* MnF₃ (P2₁/c): r²SCAN+U shifted to the HSE06 gap n(0) 1.69, high-frequency dielectric constant ε∞ 2.84, index of refraction at 589 nm 1.77, birefringence Δn at long wavelengths 0.090, 589 nm birefringence 0.116, constringence 6.8
* RbEuP₄O₁₂ (P2₁/c): r²SCAN shifted to the HSE06 gap n(0) 1.58, high-frequency dielectric constant ε∞ 2.49, index of refraction at 589 nm 1.59, birefringence Δn at long wavelengths 0.024, 589 nm birefringence 0.029, constringence 51
* Ba₇AgGa₅Se₁₅ (P31c): r²SCAN+rVV10 shifted to the HSE06 gap n(0) 2.42, high-frequency dielectric constant ε∞ 5.84, index of refraction at 589 nm 2.57, birefringence Δn at long wavelengths 0.025, 589 nm birefringence 0.026, constringence 12
* LaTeCl (Pnma): r²SCAN+rVV10 shifted to the HSE06 gap n(0) 2.69, high-frequency dielectric constant ε∞ 7.24, index of refraction at 589 nm 3.01, birefringence Δn at long wavelengths 0.117, 589 nm birefringence 0.215, optical absorption edge at 1 μm⁻¹ (direct transitions only) 2.38 eV
* NaCu2VSe4 (P-42m): r²SCAN+rVV10 shifted to the HSE06 gap n(0) 2.45, high-frequency dielectric constant ε∞ 6.00, index of refraction at 589 nm 2.91, birefringence Δn at long wavelengths 0.308, 589 nm birefringence 0.543, optical absorption edge at 1 μm⁻¹ (direct transitions only) 2.25 eV
* Cs₂Ac₂PaS₆ (C2/m): r²SCAN+rVV10 shifted to the HSE06 gap n(0) 2.02, high-frequency dielectric constant ε∞ 4.08, index of refraction at 589 nm 2.15, birefringence Δn at long wavelengths 0.123, 589 nm birefringence 0.228, optical absorption edge at 1 μm⁻¹ (direct transitions only) 2.22 eV
* KNaTe (Pnma): r²SCAN+rVV10 shifted to the HSE06 gap n(0) 2.06, high-frequency dielectric constant ε∞ 4.26, index of refraction at 589 nm 2.20, birefringence Δn at long wavelengths 0.019, 589 nm birefringence 0.028, constringence 9.9
* β-BBO (BaB₂O₄): r²SCAN shifted to the HSE06 gap n(0) 1.63, high-frequency dielectric constant ε∞ 2.66, index of refraction at 589 nm 1.64, birefringence Δn at long wavelengths 0.089, 589 nm birefringence 0.093, constringence 67 [observed: refractive index 1.66 (β, single crystal), size of the birefringence 0.1127 (β, at 1064 nm)]
* C14H14BrN (P-1): r²SCAN+rVV10 shifted to the HSE06 gap n(0) 1.78, high-frequency dielectric constant ε∞ 3.17, index of refraction at 589 nm 1.82, birefringence Δn at long wavelengths 0.181, 589 nm birefringence 0.203, constringence 26
* KSn₄(PO₄)₃ (R3c): r²SCAN shifted to the HSE06 gap n(0) 1.82, high-frequency dielectric constant ε∞ 3.30, index of refraction at 589 nm 1.87, birefringence Δn at long wavelengths 0.004, 589 nm birefringence 0.005, constringence 23
* CsRbAu₂ZrTe₄ (P2): r²SCAN+rVV10 shifted to the HSE06 gap n(0) 2.71, high-frequency dielectric constant ε∞ 7.35, index of refraction at 589 nm 3.27, birefringence Δn at long wavelengths 0.080, 589 nm birefringence 0.091, optical absorption edge at 1 μm⁻¹ (direct transitions only) 2.14 eV
* FeAt2 (Ibam): r²SCAN+rVV10 shifted to the HSE06 gap n(0) 2.47, high-frequency dielectric constant ε∞ 6.12, birefringence Δn at long wavelengths 0.370, 589 nm birefringence 0.221, optical absorption edge at 1 μm⁻¹ (direct transitions only) 1.87 eV, calculated absorption onset relative to the band gap 0.04 eV
* Li2Ag3PuO6 (C2/m): r²SCAN shifted to the HSE06 gap n(0) 2.64, high-frequency dielectric constant ε∞ 6.98, index of refraction at 589 nm 3.42, birefringence Δn at long wavelengths 0.113, 589 nm birefringence 0.543, optical absorption edge at 1 μm⁻¹ (direct transitions only) 2.05 eV
* C₂₁H₁₄N₂O (P2₁): r²SCAN+rVV10 shifted to the HSE06 gap n(0) 1.91, high-frequency dielectric constant ε∞ 3.67, index of refraction at 589 nm 2.02, birefringence Δn at long wavelengths 0.276, 589 nm birefringence 0.319, constringence 11
* LaZr₉O₂₀ (P1): r²SCAN shifted to the HSE06 gap n(0) 2.18, high-frequency dielectric constant ε∞ 4.74, index of refraction at 589 nm 2.28, birefringence Δn at long wavelengths 0.170, 589 nm birefringence 0.290, optical absorption edge at 1 μm⁻¹ (direct transitions only) 2.36 eV
* cubic KClO₄ (F4̄3m): r²SCAN shifted to the HSE06 gap n(0) 1.50, high-frequency dielectric constant ε∞ 2.25, index of refraction at 589 nm 1.51, constringence 75, optical absorption edge at 1 μm⁻¹ (direct transitions only) 8.82 eV, calculated absorption onset relative to the band gap 1.68 eV [observed: KClO4 (Pnma): refractive index 1.4724 (at 589 nm, tabulated value at the sodium D line)]